{"compound": "tetragonal AlB4N5", "space_group": "I-4m2", "system": "-1.5% biaxial strain in the (100) plane", "method": "PBEsol", "strain energy E_s [meV/atom]": 8.558, "average in-plane stress (tensile positive) [GPa]": -13.83}
{"compound": "Fe2PtPd4Ni5", "space_group": "Pm", "method": "EAM (force field)", "bulk modulus K [GPa]": 161}
{"compound": "trigonal TiVCrN3", "space_group": "P3m1", "method": "SCAN", "remark": "doubtful", "E_f [eV/atom]": -1.38}
{"compound": "rhombohedral Pt4Cu3", "space_group": "R3", "method": "r²SCAN", "lattice parameter along the a axis [Å]": 7.137, "unit-cell parameter c [Å]": 6.604, "ρ [g cm⁻³]": 16.60, "⟨d_NN⟩ [Å]": 2.667}
{"compound": "monoclinic C7H8Cl2O4", "space_group": "C2", "method": "HSE06+D3", "remark": "doubtful", "hole conductivity effective mass (directional harmonic mean) [mₑ]": 8.155}
{"compound": "cubic boron monoselenide", "space_group": "F-43m", "method": "HSE06", "remark": "doubtful: it includes the strain energy of another functional's geometry", "E_f [eV/atom]": 1.03}
{"compound": "orthorhombic C5BCl2MnO5", "space_group": "Fdd2", "system": "at 3 GPa", "method": "r²SCAN+D3(BJ)", "volume [Å³ per atom]": 14.2, "lab value": "C5BCl2MnO5 (Fdd2) at ambient pressure: volume 17.30 Å³/atom (173 K, diffraction)"}
{"compound": "WFeB2", "space_group": "Pnma", "system": "+1% uniaxial strain along [001]", "method": "r²SCAN", "maximum distance from Fe to its first-shell neighbors [Å]": 2.075, "average transverse strain [%]": -0.268}
{"compound": "rhombohedral As2S2Se", "space_group": "R3m", "system": "-1% biaxial strain in the (0001) plane", "method": "DD-RSH-CAM", "computed minimum direct energy gap [eV]": 1.146}
{"compound": "BaPt2P", "space_group": "I41/amd", "system": "+3% biaxial strain in the (110) plane", "method": "HSE06", "density of states within about 0.2 eV of the Fermi energy [states/eV per atom]": 0.209, "strain energy E_s [meV/atom]": 15.44, "average in-plane stress (tensile positive) [GPa]": 3.212}
{"compound": "Zr2N2Te", "space_group": "Immm", "system": "+1% biaxial strain in the (001) plane", "method": "HSE06", "maximum distance from Te to its first-shell neighbors [Å]": 2.991, "perpendicular strain ε_⊥ along the (001) normal [%]": -0.778}
{"compound": "TiNb2CrN4", "space_group": "R3m", "method": "HSE06", "computed band gap [eV]": 0.00}